Calculated properties

crystal & space group & system & measured & method & remark & result \\
\hline
Nb2AgF12 & - & Br substituting for F (site 3 of 6) in a sheet, 1 in 24 & - & HSE06 & - & computed largest energy gap near the Fermi level 3.564 eV; computed E$_{LUMO}$ − E$_{HOMO}$ 1.294 eV \\
cubic double perovskite strontium gallium tantalate & - & - & - & HSE06 & - & computed largest energy gap near the Fermi level 5.630 eV; computed E$_{LUMO}$ − E$_{HOMO}$ 5.630 eV \\
K2SnSeTe & P-1 & neutral Sn-on-Se antisite, 30-atom cell & - & HSE06 & - & computed largest energy gap near the Fermi level 0.828 eV; computed E$_{LUMO}$ − E$_{HOMO}$ 0.828 eV \\
HfZr$_2$SnS$_8$ & P3m1 & - & - & HSE06+D3(BJ) & - & computed largest energy gap near the Fermi level 1.704 eV; computed E$_{LUMO}$ − E$_{HOMO}$ 1.704 eV \\
SrBi$_2$ZrO$_6$ & R3 & germanium on the bismuth site (site 2 of 2), sublattice concentration 1/8 & - & LDA & doubtful & computed largest energy gap near the Fermi level 2.208 eV \\
Li3Ba2NbN4 & C2/c & neutral Nb vacancy, 60-atom cell & - & GGA-PBEsol & doubtful: a label or description may not fit the structure that was computed & computed largest energy gap near the Fermi level 1.776 eV; computed E$_{LUMO}$ − E$_{HOMO}$ 0.058 eV \\
ZnN4H8Cl2 & C2/m & S substituting for Cl, 1 in 6 & - & r2SCAN+D4 & - & computed largest energy gap near the Fermi level 3.769 eV; computed E$_{LUMO}$ − E$_{HOMO}$ 0.772 eV \\
wadsleyite-type zinc orthosilicate & - & - & Zn2SiO4 (willemite, R-3): band gap 5.4 eV & DD-RSH-CAM & - & computed largest energy gap near the Fermi level 6.055 eV; computed E$_{LUMO}$ − E$_{HOMO}$ 6.055 eV \\
disilver hydrogen phosphate & P3$_1$12 & lead on the silver site (5-fold site), sublattice concentration 1/6 & - & WC & - & computed largest energy gap near the Fermi level 1.069 eV; computed E$_{LUMO}$ − E$_{HOMO}$ 0.000 eV \\
YScO3 & R3 & neutral Sc vacancy (site 2 of 2), 30-atom cell & YScO3 (phase not stated): band gap 5.8 eV (film, co-sputtered on Ge) & LDA & - & computed largest energy gap near the Fermi level 3.726 eV; computed E$_{LUMO}$ − E$_{HOMO}$ 0.132 eV \\
BaCuSbSe$_3$ & P$\bar{1}$ & tin on the antimony site, sublattice concentration 1/6 & - & HSE06 & - & computed largest energy gap near the Fermi level 1.264 eV; computed E$_{LUMO}$ − E$_{HOMO}$ 0.000 eV \\
Cd$_2$Hg$_8$S$_5$Se$_5$ & P1 & tellurium on the selenium site (site 2 of 5), sublattice concentration 1/10 & - & PBE0 & - & computed largest energy gap near the Fermi level 0.910 eV; computed E$_{LUMO}$ − E$_{HOMO}$ 0.910 eV \\
InGa$_3$P$_3$As & Cm & antimony on the phosphorus site (site 2 of 4), sublattice concentration 1/12 & - & PBE0 & - & computed largest energy gap near the Fermi level 2.229 eV; computed E$_{LUMO}$ − E$_{HOMO}$ 2.229 eV \\
Y$_3$BiO$_6$ & R$\bar{3}$ & lanthanum on the yttrium site, sublattice concentration 1/12 & - & HSEsol & - & computed largest energy gap near the Fermi level 3.717 eV; computed E$_{LUMO}$ − E$_{HOMO}$ 3.717 eV \\
Ag$_2$CdGeS$_4$ & I$\bar{4}$2m & - & Ag2CdGeS4 (Pna21): band gap 2.32 eV (UV/vis/NIR diffuse reflectance) & r²SCAN & - & computed largest energy gap near the Fermi level 0.957 eV; computed E$_{LUMO}$ − E$_{HOMO}$ 0.957 eV \\
Na$_2$ScAgCl$_6$ & R3 & - & - & HSE06 & - & computed largest energy gap near the Fermi level 4.559 eV; computed E$_{LUMO}$ − E$_{HOMO}$ 4.559 eV \\
Ruddlesden-Popper Ba2ZrO4 & I4/mmm & Au substituting for Zr, 1 in 5 & - & GGA-PBEsol & - & computed largest energy gap near the Fermi level 1.486 eV; computed E$_{LUMO}$ − E$_{HOMO}$ 0.407 eV \\
CaB$_2$N$_4$H$_{16}$ & C2/m & neutral interstitial nitrogen, 69-atom host supercell & - & LDA & - & computed largest energy gap near the Fermi level 3.759 eV; computed E$_{LUMO}$ − E$_{HOMO}$ 0.533 eV \\
TiGe$_3$O$_8$ & P2/m & neutral oxygen-site vacancy (site 4 of 4), 48-atom host supercell & - & DD-RSH-CAM & - & computed largest energy gap near the Fermi level 3.419 eV; computed E$_{LUMO}$ − E$_{HOMO}$ 3.419 eV \\
Ca$_2$Ga$_2$O$_5$ & Ima2 & lead on the gallium site (6-fold site), sublattice concentration 1/8 & - & HSE06 & - & computed largest energy gap near the Fermi level 2.192 eV; computed E$_{LUMO}$ − E$_{HOMO}$ 0.000 eV \\
platinum dinitride & Pa$\bar{3}$ & manganese on the platinum site, 6.25% Mn-doped & - & LC-ωPBE & - & computed largest energy gap near the Fermi level 6.077 eV; computed E$_{LUMO}$ − E$_{HOMO}$ 6.077 eV; total spin magnetic moment of the cell 3 μ_B; largest on-site spin moment 3.091 μ_B \\
MgTiTa$_2$O$_8$ & C2 & - & - & HSE06 & - & computed largest energy gap near the Fermi level 4.617 eV; computed E$_{LUMO}$ − E$_{HOMO}$ 4.617 eV \\
NaI$_3$O$_8$ & P$\bar{4}$ & phosphorus on the oxygen site (site 4 of 4), 6.25% P-doped & - & LAK & - & computed largest energy gap near the Fermi level 1.120 eV; computed E$_{LUMO}$ − E$_{HOMO}$ 1.120 eV \\
SnSi$_6$C$_7$ & R3 & nitrogen on the carbon site (next to 3 Si), 4.76% N-doped & - & GGA-PBEsol & - & computed largest energy gap near the Fermi level 1.398 eV; computed E$_{LUMO}$ − E$_{HOMO}$ 0.000 eV \\